{"formula": "AlY2Si", "sg": "Amm2", "xc": "DFT-r2SCAN", "bulk modulus [GPa]": 79}
{"formula": "Sn2Rh (332)", "sg": "I4/mcm", "xc": "DFT-r2SCAN", "work function [eV]": 4.30}
{"formula": "Mg2NdSbO6", "sg": "R-3", "xc": "DFT-HSE06", "remark": "4f levels left out", "calculated band gap [eV]": 5.48}
{"formula": "Ga2ZnY2O7", "sg": "Pnnm", "xc": "DFT-r2SCAN", "remark": "without LO-TO splitting", "highest zone-center phonon [cm⁻¹]": 724}
{"formula": "Ba2CdMnO4", "sg": "P3121", "xc": "r2SCAN+U", "shear modulus [GPa]": 24, "Young's modulus [GPa]": 66}
{"formula": "Ni6Cd3Sn2", "sg": "C2/m", "xc": "DFT-r2SCAN", "volume [Å³ per atom]": 15.7}
{"formula": "CuBO2", "sg": "I-42d", "xc": "r2SCAN+U", "magnetic moment [μB per atom]": 0.00}
{"formula": "monoclinic NiP2", "case": "no spin", "xc": "DFT-r2SCAN", "formation energy [eV per atom]": -0.41, "measured": "NiP2 (C2/c): formation enthalpy -129.3 kJ/mol (298 K, relative to white phosphorus)"}
{"formula": "Al4Ni3Mn (041)", "sg": "Cmmm", "xc": "DFT-r2SCAN", "work function [eV]": 4.66}
{"formula": "CaCdBeSO4F4 (100)", "sg": "Amm2", "xc": "DFT-r2SCAN", "surface energy [J/m²]": 0.44}
{"formula": "IrScBa", "sg": "P4/nmm", "xc": "DFT-r2SCAN", "volume [Å³ per atom]": 30.1}
{"formula": "Ni2TlCs3Te4 (110)", "sg": "Cmcm", "xc": "DFT-r2SCAN", "remark": "the crystal distorts in a learned potential", "semilocal ionisation energy [eV]": 3.05, "semilocal electron affinity [eV]": 2.25}
{"formula": "LaPb2Cl2F5 (311)", "sg": "Cmcm", "xc": "r2SCAN+rVV10", "surface energy [J/m²]": 0.47}
{"formula": "Ti7NiO16 (201)", "sg": "P21/m", "case": "on: cation", "xc": "DFT-r2SCAN", "adsorption energy of H2O on a metal or metalloid ion [eV]": -1.09, "adsorption energy of NH3 on a metal or metalloid ion [eV]": -1.81, "adsorption energy of H2O on a metal or metalloid ion less that of NH3 [eV]": 0.73}
{"formula": "Sn4ZnPt5Pd4Sc5 (11-20)", "sg": "R3m", "xc": "DFT-r2SCAN", "surface energy [J/m²]": 1.21}
{"formula": "In4Nb3O6", "sg": "P-6m2", "xc": "r2SCAN+rVV10", "bulk modulus [GPa]": 122}
{"formula": "Al2ZnTe4", "sg": "I-4", "xc": "DFT-r2SCAN", "bulk modulus [GPa]": 35}
{"formula": "Al9Mg7Sr2BaCsN16 (1-10)", "sg": "P1", "xc": "DFT-r2SCAN", "remark": "may be polar", "surface energy [J/m²]": 1.21}
{"formula": "Sr3TeS2", "sg": "P-3m1", "xc": "DFT-HSE06", "calculated band gap [eV]": 2.33}
{"formula": "Li2VF6", "sg": "C2/m", "xc": "r2SCAN+rVV10", "volume [Å³ per atom]": 10.5}
{"formula": "NiZnSm2O6", "sg": "P21/c", "xc": "DFT-r2SCAN", "density [g/cm³]": 7.77, "energy above competing phases [meV/atom]": -23}
{"formula": "Zr3MgLi4N6", "sg": "P3m1", "xc": "DFT-r2SCAN", "density [g/cm³]": 4.45, "energy above competing phases [meV/atom]": 62, "cohesive energy [eV/atom]": 5.18}
{"formula": "Al2Ir3Ta", "sg": "Pmma", "xc": "DFT-r2SCAN", "magnetic moment [μB per atom]": 0.00}
{"formula": "MoCd31Te24Se8", "sg": "Cmm2", "xc": "r2SCAN+rVV10", "volume [Å³ per atom]": 32.8}
{"formula": "Ca7Mn8Si17O48", "sg": "P1", "case": "(1-10) surface", "xc": "r2SCAN+U", "surface energy [J/m²]": 0.85}
{"formula": "Ti2KO4 (010)", "sg": "Pmmn", "xc": "PET-MAD", "adsorption energy of whole H2 by a learned potential, which relaxed the structures [eV]": -0.13}
{"formula": "VLa3O7", "sg": "P63", "xc": "DFT-HSE06", "calculated least direct gap [eV]": 4.26, "calculated band gap with spin-orbit coupling [eV]": 4.26}
{"formula": "Be4HgTe5 (101)", "sg": "I-4m2", "xc": "r2SCAN+rVV10", "surface energy [J/m²]": 0.52}
{"formula": "Ni2PtIrO8", "sg": "Cmm2", "case": "(100) surface", "xc": "DFT-r2SCAN", "surface energy [J/m²]": 1.35}
{"formula": "CsZr12Si12Te7Se5I", "sg": "Amm2", "xc": "r2SCAN+rVV10", "density [g/cm³]": 5.83, "energy above competing phases [meV/atom]": 22, "cohesive energy [eV/atom]": 5.35, "states at Fermi level [per eV per atom]": 0.16}
{"formula": "Bf-TiB", "xc": "DFT-r2SCAN", "energy above competing phases [meV/atom]": 5, "states at Fermi level [per eV per atom]": 0.46}
{"formula": "D019 SnFe3", "sg": "P63/mmc", "xc": "DFT-r2SCAN", "largest atomic moment [μB]": 2.78, "magnetisation [T]": 1.64, "size of the spin polarisation at Fermi level [%]": 31, "lead of parallel spins over the best other order [meV per magnetic atom]": 49, "measured": "ordered moment 2.2 μB (for Fe, saturation magnetisation), saturation magnetisation 1.48 T (300 K)"}